According to DFT (r2SCAN), the (0001) surface of BaSn(BO3)2 (R-3) has a surface energy γ of 0.87 J/m^2.
According to r2SCAN+rVV10, LiPtTe (F-43m, no. 216) has a calculated energy gap of 0.00 eV.
At the DFT (r2SCAN) level, Ba2Ti3O8 (C2/m, no. 12) shows a calculated energy gap of 3.09 eV.
According to an independent-particle absorption spectrum (r2SCAN, shifted to G0W0's gap), AlSbO4 (P-421m, no. 113) has a calculated optical absorption edge minus bandgap of 2.12 eV, a 589 nm birefringence of 0.074 and a real part of the complex refractive index at 589 nm of 1.85.
According to r2SCAN+U, Cu2MnTi2O8 (C2) (remark: the magnetic order is undecided) has a largest atomic magnetic moment of 2.55 μB, a volume magnetization μ0M of 0.00 T and an energy change from FM to the most stable non-FM ordering of -22 meV per magnetic atom.
At the DFT (r2SCAN) level, PtHfO4 (Pnma, no. 62) (temperature: 300) shows a lattice thermal conductivity along the c axis at 300 K (BTE, r2SCAN) of 2.46 W/mK.
At the DFT (r2SCAN) level, BeAl2HfN4 (Pc, no. 7) shows a piezoelectric d coefficient for hydrostatic loading of 4.3 pC/N, a maximum shear piezoelectric coefficient of 20.2 pC/N and a maximum thickness-shear mode (TSM) coupling k² of 19.3 %.
According to Boltzmann equation in r2SCAN, with F's mass set to 58.7, PdF2-type NiF2 (temperature: 300, mass of: F, mass: 58.7) (remark: without scattering by spins) has a directionally averaged κL at 300 K from the r2SCAN phonon BTE with one element's mass altered of 8.57 W/mK, a lattice thermal conductivity along the most conductive direction at 300 K (BTE, r2SCAN, atomic mass of one element changed) of 8.57 W/mK, a smallest principal component of the lattice thermal conductivity tensor at 300 K from the Boltzmann transport equation with r²SCAN and a modified mass for one element of 8.57 W/mK, a ratio of κph along the most conductive direction to that along the least conductive at 300 K with one element assigned a different mass (Boltzmann transport, r²SCAN meta-GGA) of 1.00, a direction-averaged κL at 300 K without isotope scattering (r2SCAN phonon BTE, modified atomic mass for one element) of 8.62 W/mK and an a-axis lattice thermal conductivity κ_lat at 300 K with mass substitution on one element (r2SCAN, phonon BTE) of 8.57 W/mK.
At the hybrid DFT (HSE06) level, BiSbTe2Se2 (Cm, no. 8) shows a calculated direct gap Eg^dir of 0.98 eV.
According to r2SCAN+rVV10, Ra3GeO (P63/mmc) has an enthalpy of formation of -1.29 eV atom⁻¹.
According to Eliashberg theory (on r2SCAN's linear response, with PBEsol's spin-orbit correction), PtP3 (Im-3) (spin-orbit: if heavy) has a superconducting transition temperature from isotropic Eliashberg theory of 6.6 K, an anisotropic Migdal–Eliashberg critical temperature Tc (r²SCAN, SOC-corrected where applicable) of 7.9 K, an electron-phonon coupling constant of 0.66, an ω_log (r2SCAN, with any SOC correction) of 28.7 meV, a Sommerfeld constant from r2SCAN with any spin-orbit coupling correction included of 7.21 mJ/(mol K²) and a clean-limit λL (r2SCAN, SOC-corrected where applicable) of 104 nm.
According to the bands' velocities (r2SCAN, with PBEsol's spin-orbit correction), Lu3Pd7Au2 (P4/mmm, no. 123) (spin-orbit: if heavy) has an unscreened plasma frequency ωp from the r²SCAN functional of 3.75 eV.
According to hybrid DFT (HSE06), Rb4Pt3S5 (Fmmm, no. 69) (temperature: 300) has a phonon thermal conductivity along c at 300 K from Boltzmann transport calculations with the HSE06 hybrid functional of 0.43 W/mK.
According to DFT (r2SCAN), ordered Mg0.5Zn0.5Br2 (Cmcm, no. 63) has a magnetic moment of 0.00 μ_B/atom.
According to hybrid DFT (HSE06), Pb3In2S6 (C2/m, no. 12) has a calculated energy gap of 0.99 eV.
When Ag2GeS3 (Cmc21) is measured, the volume is 22.06 Å³/atom (diffraction). According to DFT (r2SCAN), Ag2GeS3 (Cmc21) has a volume per atom of 22.4 A^3/atom.
At the r2SCAN+U level, Nb3V3O8 (P21/m, no. 11) shows a calculated direct gap Eg^dir of 0.98 eV.
At the r2SCAN+rVV10 level, PbReO4F (P-1, no. 2) shows a G-modulus of 11 GPa and a Young's modulus of 28 GPa.
At the r2SCAN+rVV10 level, ScZrAsTe (R3m, no. 160) shows a crystal density of 6.33 g cm⁻³, a formation energy with respect to competing phases of 4 meV/atom, a cohesive energy (E_coh) of 5.34 eV atom⁻¹ and a N(EF) of 0.06 per eV per atom.
According to r2SCAN+U, LaCu3FeHfTi2O12 (P-1, no. 2) has a calculated energy gap of 1.53 eV.
At the DFT (r2SCAN) level, V5MoSi2 (P-4m2, no. 115) shows a G-modulus of 101 GPa and a Young's modulus of 262 GPa.
According to DFT (r2SCAN), LiNd2O3 (Immm, no. 71) (remark: 4f moments left out) has a magnetic moment of 0.00 μ_B/atom.
According to DFT (r2SCAN), Sc3SeS3 (Cc, no. 9) has an rms group velocity of electrons at the Fermi energy of 4.46 10⁵ m/s, a plasma frequency along the a axis of 3.26 eV, an unscreened plasma frequency along b of 2.66 eV and a plasma frequency along the c axis of 3.05 eV.
At the hybrid DFT (HSE06) level, Sr11GaBi6Sb3 (Iba2, no. 45) shows a calculated direct gap Eg^dir of 1.03 eV.